Simulation summary

| crystal | symmetry | system | lab value | functional | remark | highest-frequency Γ mode without LO–TO splitting [1/cm] |
|---|---|---|---|---|---|---|
| FeB | P-6m2 | - | - | DFT-r2SCAN | without LO-TO splitting | 635 |
| Ti3Pb | P63/mmc | - | - | optB88-vdW | without LO-TO splitting | 244 |
| Hg2SiS4 | I-42m | - | - | DFT-r2SCAN | without LO-TO splitting | 518 |
| aluminum tantalate | F-43m | - | - | r²SCAN+D3(BJ)-ATM | without LO-TO splitting | 1071 |
| Cd5S3Se2 | I-4m2 | uniaxial [001] strain of -1% | - | DFT-r2SCAN | without LO-TO splitting | 279 |
| InGa5As6 | P31m | uniaxial [11-20] strain of -1.5% | - | GFN1-xTB (tight binding) | without LO-TO splitting | 247 |
| Pb4CGe3 | P-4m2 | +1.5% biaxial strain in the (001) plane | - | MACE-MPA-0 (machine-learned potential) | without LO-TO splitting | 335 |
| LiZrSe2 | P-3m1 | uniaxial [0001] strain of -0.75% | - | MACE-MPA-0 (machine-learned potential) | without LO-TO splitting | 311 |
| cubic gallium nitride | - | pressurized to 3 GPa | GaN (F-43m) at ambient pressure: highest zone-centre phonon 552 cm⁻¹ | DFT-PBEsol | without LO-TO splitting | 546 |
| gold(I) cyanide | P6mm | - | highest zone-centre phonon 2236 cm⁻¹ (powder, infrared spectroscopy) | rVV10 | without LO-TO splitting | 2205 |
| Hg5SSe4 | R3m | - | - | DFT-r2SCAN | without LO-TO splitting | 245 |
| CoNiGe2Si2 | R-3m | - | - | DFT-PBEsol | without LO-TO splitting | 329 |
| tantalum pentoxide | C2/m | - | - | DFT-r2SCAN | without LO-TO splitting | 1009 |
| IrAg2CuAl4 | P3m1 | -0.8% uniaxial strain along [11-20] | - | DFT-r2SCAN | without LO-TO splitting | 385 |
| LiS8 | P-1 | pressurized to 4.5 GPa | - | HSE06+D3(BJ) | without LO-TO splitting | 755 |
| strontium aluminosilicate | P-3 | - | - | DFT-PBEsol | without LO-TO splitting | 1156 |